{"compound": "InAlAsSb", "space_group": "P3m1", "system": "+1.5% biaxial strain in the (10-10) plane, other dimensions held", "method": "DFT-HSE06", "remark": "doubtful: the step to a band edge, which was taken from another method's bands, may not hold here", "calculated band-gap energy [eV]": 0.45}
{"compound": "hexagonal KS", "space_group": "P6̄2m", "method": "HSE06@PBE", "calculated band-gap energy [eV]": 2.58}
{"compound": "triclinic SiGe₃N₄O₂", "space_group": "P1", "method": "DFT-PBE", "calculated band-gap energy [eV]": 3.09}
{"compound": "K2NiF4-type Ca₂GeO₄", "space_group": "I4/mmm", "system": "under 15 GPa pressure", "method": "HSE03", "calculated band-gap energy [eV]": 5.78}
{"compound": "In2AsP", "space_group": "P3m1", "system": "-1% biaxial strain in the (0001) plane", "method": "HSE06@PBE", "calculated band-gap energy [eV]": 0.70}
{"compound": "Y2TaNbO8", "space_group": "P2", "system": "at 12 GPa", "method": "DFT-PBEsol", "calculated band-gap energy [eV]": 3.61}
{"compound": "Y2O3", "space_group": "R-3c", "method": "HSE03", "calculated band-gap energy [eV]": 5.77, "lab value": "Y2O3 (Ia-3): band gap = 5.5 eV"}
{"compound": "α-LiBO₂", "system": "under biaxial strain of -1% in the (001) plane", "method": "HSE06@PBE", "calculated band-gap energy [eV]": 7.43, "lab value": "unstrained LiBO2 (P21/c): optical gap = 7.56 eV (vacuum-UV transmission cutoff)"}
{"compound": "cubic BaSrZrTiO₆", "space_group": "F4̄3m", "method": "DFT-HSE06", "calculated band-gap energy [eV]": 3.90}
{"compound": "rhombohedral Cd₂TiSnO₆", "space_group": "R3", "system": "under biaxial strain of -1% in the (0001) plane", "method": "DFT-r2SCAN", "calculated band-gap energy [eV]": 2.84}
{"compound": "hexagonal BiTeCl", "space_group": "P6₃mc", "system": "(0001) biaxial strain, ε∥ = +2%, ε⊥ = 0", "method": "GW (G0W0 from LDA)", "calculated band-gap energy [eV]": 1.64, "lab value": "BiTeCl (P63mc): band gap = 0.77 eV (an absorption edge that doping may raise slightly, at 5 K, by infrared transmission, on thin flakes)"}
{"compound": "Bi₂OTe₂", "system": "atomically thin sheet", "method": "HSE06@PBE", "calculated band-gap energy [eV]": 1.02}
{"compound": "anatase (TiO₂)", "method": "mBJ", "calculated band-gap energy [eV]": 3.21, "lab value": "band gap = 3.2 eV (anatase)"}
{"compound": "orthorhombic Pb₂SnSe₃", "space_group": "Pmmm", "system": "under 1.5 GPa pressure", "method": "DFT-PBEsol", "calculated band-gap energy [eV]": 0.00, "lab value": "Pb2SnSe3 (alloy, Fm-3m): band gap = 0.1 eV (film, doped, 2 K, infrared Landau-level magneto-spectroscopy)"}
{"compound": "VSnTe4", "space_group": "P3m1", "system": "spins alternating (10-10) planes", "method": "DFT-HSE06", "calculated band-gap energy [eV]": 0.00}
{"compound": "cubic double perovskite Ba₂YNbO₆", "system": "lattice fixed to that of Ba₂ScNbO₆", "method": "HSEsol", "calculated band-gap energy [eV]": 4.52, "lab value": "unstrained Ba2YNbO6 (Fm-3m): band gap = 3.8 eV (powder, diffuse reflectance)"}